DFT results

Calculations on SrNiSn₂Ge (strontium nickel tin germanide) (space group I4mm) with PET-OMat-S (machine-learned potential) yield a formation enthalpy of -0.45 eV per atom. With PET-MAD-S 1.6 (machine-learned potential), we obtain for Lu6In2O (space group Fm-3m) (+1% biaxial strain in the (001) plane) a strain energy Es of 0.670 meV per atom and an average of the two in-plane principal stresses (tension taken as positive) of 0.466 GPa. In the lab, Co (Fm-3m) shows a volume of 11.17 Å³/atom (diffraction). With MACE-MPA-0 (machine-learned potential), we obtain for Co (space group Fm-3m) a cell volume per atom of 10.9 Å^3/atom. With LDA, we obtain for MgCrF₅ (magnesium chromium fluoride) (space group C2/c) (parallel spins) a cell volume per atom of 11.4 Å^3/atom. With WC, we obtain for Ga₂Al₂BAs₅ (space group R3m) (-3.6% uniaxial strain parallel to [0001]) a computed E_gap of 0.26 eV. With r2SCAN, we obtain for Hg3BeS2Se2 (space group Cmm2) an effective mass of electrons of 0.08 m₀. With PBEsol, we obtain for BeMnS₂ (beryllium manganese sulfide) (space group I-42d) (under an applied pressure of 1.5 GPa) an effective mass of electrons of 2.48 m₀. With HSE06, we obtain for TaSn4S6Se4 (space group P3m1) a computed E_gap of 0.00 eV.